crystal; symmetry; system; theory; remark; volume [Å3/atom]; measured
InGa3Al3As7; R3m; -2.25% biaxial strain in the (0001) plane; PET-OMat-S+D3(BJ) (machine-learned potential); -; 23; -
C10H22; P-1; -; HSE06+D3(BJ); -; 8; volume = 7.93 Å³/atom (150 K, diffraction)
Ni3Pd3Sn2; P21/m; -; DFT-PBEsol; -; 14; -
Sr2IrGa2; C2/m; -; DFT-r2SCAN; -; 26; -
Cu8SF6; R-3; -; DFT-r2SCAN; -; 12; -
Hf6NiBi2; P-62m; -; PET-OMat-S (machine-learned potential); -; 22; -
Nb3NiO8; Cm; -; DFT-PBEsol; -; 13; -
C6H3I3; C2/c; -; r2SCAN+D3(BJ); -; 19; -
Li2HfBr6; P-31m; -; r2SCAN+D3(BJ); -; 27; -
NiAs-type magnesium telluride; -; -; PET-OMat-S+D3(BJ) (machine-learned potential); -; 25; MgTe (P63mc): volume = 33.00 Å³/atom (diffraction)
Li2CdSnS4; I-42m; -; PBEsol+D3(BJ); -; 21; Li2CdSnS4 (Pmn21): volume = 22.48 Å³/atom (296 K, diffraction)
BaSrO2; P-3m1; -; rigid-ion Morse (force field); -; 19; -
MgCd2Hg2Te5; Imm2; +4.5% biaxial strain in the (001) plane; DFT-HSE06; -; 36; -
Nb7Pt; R-3m; -; GFN1-xTB (tight binding); -; 18; -
HfTi2Te6; P-31m; P-31m order with 67% unlike pairs; r2SCAN+D3(BJ); -; 28; -
K2NiF4-type strontium orthostannate; I4/mmm; -2% uniaxial strain along [110]; DFT-r2SCAN; -; 15; -
TiIr2Ga; Fm-3m; -; DFT (LDA); -; 14; -
In4Te2SeS; R3m; -; DFT (LDA); -; 30; -
Na2PuCl6; C2/m; -; DFT-PBEsol; -; 29; -
CoPd5; R32; -; DFT-r2SCAN; -; 15; -
CoNiAl12; P-1; +1.2% uniaxial strain along [001]; DFT-PBEsol; -; 15; -
CH3Cl; Cmc21; at 4.5 GPa; rVV10; -; 9; -
TeAsI; Cm; Pm order with 50% unlike pairs; rev-vdW-DF2; -; 32; -
Pt3Fe3Cu2; Cmmm; -; DFT-PBEsol; -; 13; -
MnAu; Pm-3m; -; DFT-PBEsol; doubtful: the cell's symmetry or starting geometry may have kept it from a lower structure; 15; -
Ca7In3O2; Cmmm; at 1 GPa; DFT-PBEsol; -; 23; -
SnS2 (tin disulfide); R-3m; +1.5% biaxial strain in the (10-10) plane; rev-vdW-DF2; -; 24; -
PuPt; Pm-3m; -; DFT-r2SCAN; -; 21; -
C4H5N3Se5; P-1; -; HSE06+D3(BJ); -; 16; -
Pt2Al; Pmma; -1.5% biaxial strain in the (001) plane; PET-OMAD-S (machine-learned potential); -; 14; -
InGa4N5; Cm; -; DFT-PBEsol; -; 12; -
21R-SiC; R3m; -2% uniaxial strain along [1-100]; DFT-PBEsol; -; 10; unstrained SiC (P3m1): volume = 10.33 Å³/atom (diffraction)